First-principles data

According to GFN1-xTB (tight binding), Pb$_3$CdTe$_4$ (R$\bar{3}$m) (-1.2% biaxial strain in the (0001) plane) has a volume of 29.6 A^3/atom.
At the DFT (LDA) level, SrCu$_2$GeSb$_2$ (P$\bar{3}$m1) shows a volume of 21.2 A^3/atom.
At the DFT-HSE06 level, Ni$_2$PtAl$_3$ (P3m1) (-0.5% biaxial strain in the (10-10) plane) shows a volume of 13.4 A^3/atom.
At the PET-OMat-S (machine-learned potential) level, Zr$_3$CoBi (P2$_1$/m) shows a volume of 21.6 A^3/atom.
According to MACE-MPA-0 (machine-learned potential), Cr3Si-type Mo$_3$Al (+1% uniaxial strain along [111]) has a volume of 15.4 A^3/atom.
At the DFT-r2SCAN level, La$_3$O$_4$At (P4/mmm) shows a volume of 21.4 A^3/atom.
According to DFT-PBEsol, ordered Sc$_{0.6}$Ga$_{0.4}$N (I$\bar{4}$m2) has a volume of 13.1 A^3/atom.
At the DFT-r2SCAN level, Ba$_2$PtNi$_3$ (R$\bar{3}$m) (+1% uniaxial strain along [0001]) shows a volume of 18.8 A^3/atom.
At the WC level, ScGa$_2$YN$_4$ (Pmm2) shows a volume of 13.8 A^3/atom.
At the DFT-PBEsol level, MnAl$_2$TiO$_6$ (R3) (+0.5% biaxial strain in the (0001) plane) (remark: not the ground state) shows a volume of 9.5 A^3/atom.
According to MACE-MPA-0 (machine-learned potential), MgTaRu2 (Fm-3m) has a volume of 15.5 A^3/atom.
According to TM, MgAu$_2$In (Fm$\bar{3}$m) has a volume of 18.2 A^3/atom.
According to PET-OMat-S (machine-learned potential), Co$_2$ZrSi$_2$ (I4/mmm) has a volume of 13.6 A^3/atom.
At the DFT-PBEsol level, PdIn2Br4Cl2 (I4/mmm) (-1.5% uniaxial strain along [001]) shows a volume of 26.5 A^3/atom.
At the PET-MAD-S 1.6+D3(BJ) (machine-learned potential) level, ε-FeSi (P2$_1$3) (+3% uniaxial strain along [110]) shows a volume of 10.7 A^3/atom.
According to DFT-r2SCAN, Cu$_2$CdSiS$_2$Se$_2$ (C2) has a volume of 20.7 A^3/atom.
At the DFT-PBEsol level, Zr$_4$NiGa (P4/mcc) (at 12 GPa) shows a volume of 17.2 A^3/atom.
According to SG4, PdPt$_5$ (C2/m) (at 2.5 GPa) has a volume of 14.7 A^3/atom.
According to r2SCAN+D3(BJ), C14H10N4O4 (P-1) (at 1 GPa) has a volume of 9.5 A^3/atom. In experiments on C14H10N4O4 (P-1) at ambient pressure, the volume is 10.53 Å³/atom (298 K, diffraction).
At the DFT-HSE06 level, Ti$_2$RuNiSb$_2$ (I$\bar{4}$2d) shows a volume of 17.8 A^3/atom.
According to MACE-MPA-0 (machine-learned potential), BeZrIrAl (F$\bar{4}$3m) has a volume of 14.9 A^3/atom.
According to PET-OMat-S (machine-learned potential), Zr$_8$OsRu (P$\bar{1}$) (+1.6% uniaxial strain along [001]) has a volume of 20.9 A^3/atom.
According to DFT-PBEsol, Al3As2Se (P-3m1) has a volume of 18.5 A^3/atom.
At the WC level, Hg$_3$BiI$_3$ (Pm) (-1.5% uniaxial strain along [010]) shows a volume of 38.8 A^3/atom.
At the HSE06+D3 level, CS$_2$ (Pbcn) shows a volume of 30.3 A^3/atom.
At the DFT-r2SCAN level, ordered Cd$_{0.8}$Hg$_{0.2}$S (R$\bar{3}$m) shows a volume of 20.5 A^3/atom.
According to DFT-r2SCAN, LiLaTe$_2$ (R$\bar{3}$m) has a volume of 32.0 A^3/atom.
At the DFT-r2SCAN level, Zr$_2$PdCu (P4/mmm) shows a volume of 17.9 A^3/atom.
At the MACE-MPA-0 (machine-learned potential) level, Ce$_2$PdGe (P2$_1$/m) shows a volume of 24.4 A^3/atom.
At the PET-OMat-S (machine-learned potential) level, NbTi2Si3C6 (P3m1) shows a volume of 12.1 A^3/atom.
At the DFT-PBEsol level, Sc$_3$Co$_2$Zn (P4/mmm) (remark: not the ground state; doubtful) shows a volume of 15.7 A^3/atom.
At the OFR2 level, Hf$_6$CoTe$_2$ (P$\bar{6}$2m) shows a volume of 19.9 A^3/atom.